DFT results

Ag3YSi2O7 in P6_3/m, hexagonal by DD-r2SCANH with spin-orbit coupling -> calculated band-gap energy 4.2 eV
Mg4Te3Se in I-42m, tetragonal by r2SCAN+rVV10 -> net magnetization 0.0 μ_B/atom
KZn7Pd7NbF48 in P1 by DFT-PBEsol -> crystallographic density Dx 4.53 g/cm³, E_compound − E_competing phases 26 meV/atom
GaO in Pbca, orthorhombic, Va_{Ga}[0] by r2SCAN with the RPA's correction -> formation energy of a neutral Ga vacancy including the random phase approximation correction 5.97 eV
Zr2ScKO2N2 in R3m, rhombohedral by DFT-r2SCAN -> shear modulus 93 GPa, Young's modulus of elasticity 232 GPa
Lu2CoSe2O14Te2 in P-1, triclinic, Va_{O}[0] by r2SCAN+U -> change in net spin moment caused by a single vacancy 0.00 μ_B
Rb2Sb4O11 in C2/m by DFT-r2SCAN -> cell volume per atom 16 Å3/atom [experimental value: volume = 15.59 Å³/atom (120 K, diffraction)]
Sc2LiNaTe4 in Cccm, orthorhombic by DFT-HSE06 -> calculated lowest direct bandgap 1.26 eV, calculated band gap including spin-orbit coupling 0.94 eV
VLiSiO4 in Pnma, orthorhombic, (010) facet by DFT-r2SCAN (remark: may be polar) -> surface energy per unit area 1.2 J/m^2
Ta4Si5As3 in P4mm, tetragonal by DFT-r2SCAN -> cell volume per atom 16 Å3/atom
Nb2Ti2C3As in P6_3/mmc, hexagonal by DFT-PBEsol -> net magnetization 0.0 μ_B/atom
NiLaO3 in P-62c, hexagonal by DFT-r2SCAN -> net magnetization 0.0 μ_B/atom
W7Ti in P4/mmm, tetragonal by DFT-r2SCAN -> net magnetization 0.0 μ_B/atom
Bi4PdO6 in Fd-3m by DFT-r2SCAN -> E_form -1.0 eV atom⁻¹
Ge2SiN4 in P2_1/m, monoclinic by DFT-r2SCAN -> shear modulus 100 GPa, Young's modulus of elasticity 259 GPa
Sn3GeO8 in Immm, orthorhombic by DFT-HSE06 -> net magnetization 0.0 μ_B/atom
GaSbTe2 in Pnma, orthorhombic, (101) facet by learned potential, on a structure that it relaxed and DFT didn't -> MLIP adsorption energy of O (MLIP-relaxed structure, no DFT relaxation) 0.28 eV
Mn13Ge2I24 in P-31c, trigonal, (0001) facet, slab: large by the study of adsorption in HSE06+D4 (starting from r2SCAN's structures) -> hydrogen adsorption energy E_ads at the HSE06-D4 level -0.36 eV
Ca3BiI3 in Pm-3m by a fit to the RPA's screening (on r2SCAN's bands) -> inverse screening length μ 1.13 Å⁻¹
NiZnCuTeO6 in Ibca, orthorhombic by DFT-r2SCAN -> B0 163 GPa
Nb2CuNaS4 in P2_1/m, monoclinic by DFT-r2SCAN -> cell volume per atom 18 Å3/atom
ZnCs4Se3 in Pnma, orthorhombic by r2SCAN+rVV10 -> cell volume per atom 41 Å3/atom
Zr33PdAu11C30 in P-3 by DFT-r2SCAN -> E_form -0.9 eV atom⁻¹
B2S3 in P-6c2, (0001) surface by r2SCAN+rVV10 -> ionisation energy 6.6 eV
Ga2SiO5 in Pnnm, orthorhombic, (100) facet by the study of adsorption in HSE06+D4 (starting from r2SCAN's structures) -> hydrogen adsorption energy E_ads at the HSE06-D4 level -0.69 eV
Lu4CaTlNaO8 in P2/c, monoclinic by DFT-r2SCAN -> cell volume per atom 16 Å3/atom
MoMn4N5 in R3m, rhombohedral by DFT-r2SCAN -> net magnetization 0.0 μ_B/atom
Na3BO3 in P6_3/m, hexagonal by derived from HSE06, and from the study of self-trapping (r2SCAN, with the carrier's self-interaction removed), with any spin-orbit correction -> calculated band gap (including any spin-orbit correction) minus the self-trapped hole level depth 2.28 eV
Hf8CsN10 in R-3m, rhombohedral by r2SCAN+rVV10 -> cell volume per atom 14 Å3/atom
NiPt2Cu in R-3m by DFT-r2SCAN -> shear modulus 85 GPa, Young's modulus of elasticity 227 GPa
Zr16Al4C13S7 in P3m1 by DFT-r2SCAN -> crystallographic density Dx 5.49 g/cm³, E_compound − E_competing phases 38 meV/atom, cohesive energy 6.82 eV atom⁻¹, D(EF) 0.23 per eV per atom
Cu3POSe3 in Cm, monoclinic by the study of doping limits (r2SCAN, against HSE06's band edges) -> CBM energy minus n-type Fermi-level pinning energy 1.21 eV